Computed values

| Crystal | Space group | Case | expt. | Functional | Remark | Result |
|---|---|---|---|---|---|---|
| BrHIY | P3̄m1 | - | - | SevenNet-0+D3(BJ) (machine-learned potential) | - | Hill-averaged shear modulus G_H 12.99 GPa; E_Hill 33.85 GPa; elastic stiffness c11 86.42 GPa; elastic stiffness c12 28.73 GPa; elastic stiffness c13 6.27 GPa; elastic stiffness c33 35.41 GPa |
| intermetallic Nb₅VNi₂ | P4̄m2 | - | - | hybrid DFT (HSE06) | - | volume 15.5 Å3/atom |
| intermetallic HfIrRhSn | I4̄m2 | tantalum atom occupying a hafnium lattice site, sublattice concentration 1/8 | - | r²SCAN+D3(BJ)+SOC | doubtful: it includes the strain energy of another functional's geometry | ΔE_sub 1.50 eV |
| CaRhN | P4/mmm | F substituting for N, 1 in 8 | - | hybrid DFT (HSE06) | - | ΔE_sub -1.72 eV |
| AsSbSc₂ | C2/m | - | - | rev-vdW-DF2 | - | density of states N(E) averaged over approximately E_F ± 0.4 eV 0.218 states/eV per atom |
| intermetallic MoFe₄ | P1̄ | - | - | DFT (r2SCAN) | doubtful | longitudinal wave velocity of the polycrystalline aggregate 6.072 km/s; polycrystalline shear wave velocity 3.227 km/s; elastic Debye temperature θ_D 464.4 K |
| Al₂AsGaN₂ | P1 | neutral copper interstitial, 24-atom cell, chemical potentials of the pure elements | - | PET-OMAD-S (machine-learned potential) | - | ΔE_f 1.90 eV |
| Ge₆SSe₃Te₂ | P3m1 | - | - | SCAN0 | - | calculated largest eigenvalue gap in the neighborhood of the Fermi level 1.410 eV; calculated energy of the lowest unoccupied state relative to the highest occupied state 1.410 eV |
| (0001) intermetallic MnFe₂Ni₂ surface | R3̄m | 4.0 Å thick film | - | DFT (r2SCAN) | - | WF 3.63 eV |
| intermetallic Mn₄Al₃ | - | (001) thin film, ≈10-Å-thick layer, film plane {100} in the underlying cubic frame, outermost Al exchanged for Ga | - | DFT (PBEsol) | - | mean nearest-neighbour distance 2.427 Å; vertical distance between the top and bottom atoms 8.694 Å; substituent–host nearest-neighbor distance in the film 2.516 Å |
| niobium vanadium tin sulfide NbV₂Sn₂S₁₀ | P3̄m1 | - | - | rVV10 | - | density of states N(E) averaged over approximately E_F ± 0.4 eV 0.472 states/eV per atom; electron spin polarization in an energy window around E_F 60.78 %; highest spin moment of any atom 1.136 μB |
| AlAs₄Ga₄Sb | R3m | neutral gallium monovacancy (site 1 of 4), 30-atom cell, chemical potentials of the pure elements | - | DFT (PBEsol) | - | ΔE_f 2.63 eV |
| Hf2S3Te | - | Sb substituting for Te in a sheet, 1 in 6 | - | GAM | doubtful: it includes the strain energy of another functional's geometry | ΔE_sub 1.19 eV |
| calcium tungsten oxide CaWO₄ | I4₁/amd | - | CaWO4 (I41/a): formation enthalpy = -1645 kJ/mol (298 K, Barin's thermochemical tables) | DFT (r2SCAN) | - | ΔH_f -2.82 eV per atom |
| Ni2SnSb | P-6m2 | - | - | MACE-MPA-0 (machine-learned potential) | - | lowest ω_opt(Γ) (< 0 if imaginary) 127.0 cm^-1 |
| (101̄0) intermetallic Pt₂In₃ surface | P3̄m1 | 11.8 Å thick film | - | DFT-LDA | - | WF 4.65 eV |
| (010) intermetallic NbPd₂ surface | Immm | 7.8 Å thick film | - | DFT (r2SCAN) | - | mean nearest-neighbour distance 2.732 Å; z_max − z_min of the slab's atomic positions 5.946 Å; smallest interatomic separation 2.700 Å |
| LiMnO₄P | Cmcm | iron atom occupying a manganese lattice site, sublattice concentration 1/4 | - | hybrid DFT (HSE06) | not the ground state; doubtful | calculated largest eigenvalue gap in the neighborhood of the Fermi level 4.178 eV |
| Ba3Co4Ge4 | I-43m | neutral Co interstitial, 33-atom cell, from the pure elements | - | PET-OMat-S (machine-learned potential) | - | ΔE_f 2.33 eV |
| MoS₂Se₆W₃ | Cm | neutral sulfur on the tungsten site (next to 6 Se), 24-atom supercell | - | r²SCAN+D3(BJ) | doubtful | total magnetic moment per cell 0.167 μB; highest spin moment of any atom 0.074 μB |
| titanium platinum carbide Ti₃PtC₂ | P6₃/mmc | silicon atom occupying a carbon lattice site, sublattice concentration 1/16 | - | PET-OMat-S (machine-learned potential) | - | ΔE_sub 3.59 eV |
| lanthanum indium germanide La₃In₂Ge | P3̄m1 | (101̄0) slab, 18.6 Å thick film | - | AM05 | - | density of states N(E) averaged over approximately E_F ± 0.2 eV 0.808 states/eV per atom |
| (001) intermetallic ScZrBi surface | P4/nmm | 7.9 Å thick film | - | r²SCAN+SOC | - | surface energy γ 0.69 J/m² |
| intermetallic WPt₂Cu | P4/mmm | - | - | EAM (force field) | - | Hill-averaged shear modulus G_H 47.88 GPa; E_Hill 132.4 GPa; elastic stiffness c11 291.2 GPa; elastic stiffness c12 104.3 GPa; elastic stiffness c13 170.7 GPa; elastic stiffness c33 216.4 GPa |